Computed values

We ran r2SCAN on orthorhombic SrBa3O8 (#44) and found that its static dielectric constant is 7.6.
Measurements on unstrained AlRu (Pm-3m) find a resistivity of 14.3 μΩ cm (polycrystal, 300 K, van der Pauw). When B2 AlRu (#221) (uniaxially strained by -1.2% along [001]) is calculated with r2SCAN, the resistivity from phonons at 300 K (in the basal plane) is 6.728 μΩ cm, the resistivity from phonons at 300 K (along c) is 6.663 μΩ cm, the electron-phonon coupling constant λ is 0.380 and the electrons' mean free path at 300 K is 8.964 nm.